LiSbSe2 [P21/m, no. 11], (010)-oriented surface, 17.2 Å film by DFT (PBE) -> calculated direct gap Eg,dir 0.338 eV
bcc elemental thallium by DFT (PBEsol) (remark: doubtful) -> density of states within about 0.4 eV of the Fermi energy 0.520 states/eV per atom
Ag2CuSn intermetallic [P21/m, no. 11], Pb_{Ag} (11-fold site), under -1.2% of biaxial strain in the (001) plane (on the ordered crystal's own axes), 6.25% Pb by optB88-vdW -> density of states within about 0.4 eV of the Fermi energy 0.284 states/eV per atom
In4TeSe2S [Cm, no. 8] by r2SCAN+D3(BJ) -> hole effective mass (harmonic mean over directions) 0.274 m_0
iron molybdenum silicide (FeMoSi2) [P21, no. 4], (100)-oriented surface, 9.3 Å film by DFT (PBEsol) -> γ_surf 3.0 J/m²
MoSi2-type AlAu2 [I4/mmm], (001) surface, 13.1 Å film by r2SCAN meta-GGA (remark: doubtful) -> density of states within about 0.2 eV of the Fermi energy 0.257 states/eV per atom
ordered ZnS0.8Se0.2 [Imm2, no. 44], (100)-oriented surface, 7.7 Å film by r2SCAN meta-GGA -> E_vac − E_CBM 3.4 eV
2H-gold, (0001)-oriented surface, 4.8 Å film by EAM (force field) -> γ_surf 1.2 J/m²; vs observed: Au (fcc, Fm-3m): mean surface energy = 1.4 J/m²
Cd2ZnS2Se [Cm] by PET-MAD-S 1.6 (machine-learned potential) -> E_f -0.8 eV atom⁻¹
ordered In0.5Ga0.5N [P3m1, no. 156] by DFT (PBE) -> unit cell dimension a 3.398 angstrom, unit-cell edge length c 16.69 angstrom
potassium metazirconate [Pnma, no. 62], neutral V_{O} (next to 2 Zr), 24-atom cell by PBE0@PBE -> calculated widest band gap in the vicinity of the Fermi level 3.333 eV, calculated HOMO-LUMO energy gap ΔEHL 2.687 eV
zinc-blende GaP [F-43m], (110) surface, 7.8 Å film by DFT (PBEsol) -> γ_surf 0.9 J/m²; vs observed: surface energy = 1.9 J/m² (zinc-blende, (110) face)
2H-molybdenum(IV) telluride [P63/mmc, no. 194] by r2SCAN meta-GGA -> hole effective mass (harmonic mean over directions) 1.357 m_0
HfTi2Fe intermetallic [P4/mmm, no. 123], (110)-oriented surface, 8.4 Å film by WC (remark: doubtful) -> workfunction 4.2 eV
Li2ClBr [P4/mmm], (110) surface, 16.0 Å film by TPSS -> calculated band gap 5.6 eV
scandium [Fm-3m, no. 225] by DFT (PBEsol) -> density of states within about 0.2 eV of the Fermi energy 2.029 states/eV per atom, mean Fermi velocity ⟨vF⟩ 2.584 10⁵ m/s
tetradymite-type Bi2Se2Te, nanosheet, 3 layers by rev-vdW-DF2 -> energy of cleavage 0.4 J/m²
Si4CGe3 [R3m, no. 160], Co_{Si} (next to 1 C), 1 in 16 by r2SCAN meta-GGA -> ΔE_sub 1.4 eV
WGeSi, (010)-oriented slab, about 8 Å thick ({001} on the underlying tetragonal axes), with Ta for the outermost Ge by r2SCAN meta-GGA -> density of states within about 0.2 eV of the Fermi energy 0.394 states/eV per atom
B3 aluminum monophosphide, (110)-oriented surface, 7.7 Å film by HSE06@PBE -> E_vac − E_CBM 4.1 eV
VPtNi intermetallic [C2/c, no. 15] by DFT (PBEsol) -> density of states within about 0.2 eV of the Fermi energy 0.778 states/eV per atom
Heusler CrFe2Al by DFT (PBE) -> net magnetization 0.2 Bohr magnetons per atom; vs observed: saturation moment per atom = 0.3952 μB (2 K, SQUID)
lead monosulfide, nanosheet by WC -> E_vac − E_CBM 2.7 eV
beta-caesium chloride, (001)-oriented surface, 10.6 Å film by DFT (PBE) -> mean NN distance 3.508 angstrom, slab thickness between the outermost nuclei 7.019 angstrom, min. internuclear distance 3.506 angstrom